Calculated properties

Q: What does a collision-limit estimate on ωB97M-V//PBE0-D3(BJ) give for the gas-phase reaction MnEt(CO)5 → Mn(CO)5 + Et (remark: not checked against measurements)?
A: The upper bound on log10(k∞/s⁻¹) at 200 °C is -0.1, the upper bound on log10(k∞/s⁻¹) at 300 °C is 3.4 and the upper bound on log10(k∞/s⁻¹) at 400 °C is 5.8.

Task: estimate the r²SCAN+rVV10 result for a surface Ru atom (bonded to 6 Al and 4 Ru, and to Cl of the adsorbate; 0.1 Å above the adsorbate-free surface's top heavy atom; one of 2 alike) beside intact adsorbed SiHCl3 on bare RuAl(110) (coverage 1.00 per nm²) (remark: at best metastable, as a reacted form is lower).
Answer: shortest Ru–Al bond length 2.57 Å, longest Ru–Al bond length 2.63 Å, shortest Ru-Ru bond distance 2.96 Å, largest bond length d(Ru–Ru) 3.05 Å and surface–adsorbate Ru–Cl bond length 2.59 Å

Q: What does r²SCAN give for an In atom (neighbours O at 2.10, 2.16, 2.18, 2.19 and 2.20 Å; nearest metal Ga at 2.97 Å; 2.5 Å from the defect) at an O vacancy (charge +1; the missing O was bonded to 1 In, 1 Ga and 2 Zn; nearest metals Zn at 2.1 Å, Zn at 2.1 Å, In at 2.5 Å, Ga at 2.9 Å and Ga at 3.2 Å) in amorphous In-Ga-Zn oxide (In:Ga:Zn = 3:1:2) (remark: not checked against measurements; a learned potential made the glass; it may ionize in a larger cell; this method's Ga and In couplings were 30 to 70% too small in two measured radicals; the isotropic part lacks core polarization; this form is never the stable one in HSE06)?
A: The ¹¹⁵In isotropic hyperfine coupling constant is 229 MHz, the smallest-magnitude principal value of the ¹¹⁵In hyperfine tensor is 224 MHz, the ¹¹⁵In HFCC (intermediate-magnitude principal component) is 225 MHz and the A_max(¹¹⁵In) (hyperfine principal value of largest magnitude) is 239 MHz.

Task: estimate the r²SCAN+rVV10//rev-vdW-DF2 result for bond scission in C₂H₅* yielding CH₃CH* + H* on Si-terminated TiSi(210) (axes chosen so that b < c < a) (remark: not checked against measurements).
Answer: reaction energy with each species adsorbed separately -0.27 eV

Experimentally, HfIr3 (Pm-3m) has a = 3.926 Å (diffraction).
Task: estimate the RPBE result for HfIr3 (Pm-3m).
Answer: lattice parameter a 3.9875 Å

Q: What does r²SCAN give for an isolated 1.29 nm thick (100) slab of NiAl (nickel monoaluminide) (Pm3̄m, #221) (9 atomic layers, both faces Al-terminated, with 6.1 F atoms/nm² adsorbed in an ordered layer on the top face, 300 K, current along [010], by projection on atomic spheres)?
A: The relative contribution of atomic layer 6 from the top (nickel) to the ballistic conductance is 18.9 %, the relative contribution of atomic layer 7 from the top (aluminum) to the ballistic conductance is 1.8 %, the relative contribution of atomic layer 8 from the top (nickel) to the ballistic conductance is 20.1 % and the relative contribution of atomic layer 9 from the top (aluminum) to the ballistic conductance is 3.0 %.

Q: What does r²SCAN with HSE06 band edges give for a magnesium dopant on a zirconium site (Mg(Zr)) in zircon-type ZrSiO₄ (with the pure elements as reservoirs) (remark: not checked against measurements)?
A: The ΔH_f (E_F = E_VBM + E_g/2) is 4.78 eV and the lowest-formation-energy charge state at midgap is -2 e.

Q: What does PBE0-D3(BJ)//ωB97X-D3(BJ) give for the EI fragmentation pathway ZrCl + e⁻ → Zr⁺ + Cl + 2e⁻ (gas phase) (remark: not checked against measurements; a ground state's spin is unsure; an atom's spin-orbit lowering may be too small)?
A: The thermodynamic energy threshold E_thr at 0 K is 11.33 eV.

Q: What does r²SCAN + Boltzmann transport with a constant relaxation time give for LuOs2Si2 (I4/mmm) (r2SCAN structure) (remark: this method missed its lab check on Hall coefficients for a constant mean free path)?
A: The ordinary R_H at 295 K (H ∥ a, low-field limit, negative if electron-like) is 1.77 ×10⁻¹⁰ m³/C, the low-field ordinary Hall coefficient R_H at 295 K for B ∥ c is 3.10 ×10⁻¹⁰ m³/C and the directionally averaged low-field Hall coefficient R_0 at T = 295 K is 2.21 ×10⁻¹⁰ m³/C.

Q: What does r²SCAN give for polar orthorhombic (Pca21) HfO2 with Pb on 3.12% of the cation sites and compensating vacancies on 1.56% of the O sites (stress-free, one quasi-random Hf31PbO63 cell, lowest unconstrained path found for polarization reversal in 32 formula units) (remark: not checked against measurements)?
A: The polarization reversal barrier is 61.8 meV per formula unit.

Task: estimate the rev-vdW-DF2 result for the m-HfO₂(1̄11)-supported Bi_3 cluster (bare support) (lowest form found, unreacted with the surface) (remark: the same calculation in r2SCAN+rVV10 missed its lab check).
Answer: energy gain per atom on clustering of isolated adatoms (positive if clustering is favourable) 1.22 eV, ΔE for detaching one adatom to infinite separation on the surface 1.72 eV and E_b/n relative to isolated gas-phase atoms (positive = bound) 2.29 eV

Q: What does HSE06 on r²SCAN geometries give for an O atom (bonded to 1 In and 3 Zn; 3.30 Å from the defect) at an O vacancy (charge 0; the missing O was bonded to 2 Ga and 1 Zn; nearest metals Ga at 1.3 Å, Ga at 1.7 Å, Zn at 2.3 Å, Ga at 3.1 Å and Zn at 3.1 Å) in a-In–Ga–Zn–O with cation ratio In:Ga:Zn = 1:3:6 (remark: such values missed their lab check; a learned potential made the glass)?
A: The C_Q (e²qQ/h) of ¹⁷O is 1.63 MHz.

Q: What does LAK on r²SCAN geometries give for β-Ga₂O₃:B (C2/m) with [B] = 1.6×10²¹ cm⁻³ (4.17% of the Ga sites) (periodic array of neutral dopants, site beside 4 O, at the undoped r2SCAN lattice, site symmetry m, no spin-orbit coupling) (remark: the same calculation in HSE06 missed its lab check; another form is close in energy, and other methods may prefer it; other states lie between the host-like edges)?
A: The calculated doping-induced band gap change between the host-like band edges is -0.014 eV.

Task: estimate the HSE06 on r²SCAN geometries result for the P-4m2 phase of Si₃Ge in which arsenic substitutes for 4.17% of the silicon atoms (1.5×10²¹ dopants per cm³) (ordered alloy, periodic array of neutral dopants, site beside 2 Si and 2 Ge, at the undoped r2SCAN lattice, site symmetry mm2, no spin-orbit coupling) (remark: not checked against measurements; another form is close in energy, and other methods may prefer it).
Answer: free electrons per dopant 1

Q: What does RPBE//rev-vdW-DF2 give for the reaction CH3N(C)CH2CO* → CH3N(C)CH2* + CO* on Ni(111)?
A: The energy barrier for the surface reaction from the adsorbed initial state is 0.47 eV.

Task: estimate the DD-RSH-CAM result for a carbon interstitial defect (Cᵢ) in alpha-quartz silica (remark: a lower state may be missing; the carriers may be the host's own; a charge may not be stable; the host's gap may be too wide; this method missed its lab check).
Answer: (+4/+2) thermodynamic transition level above the valence band edge 2.61 eV and (+4/+2) thermodynamic transition level below the conduction band edge 8.32 eV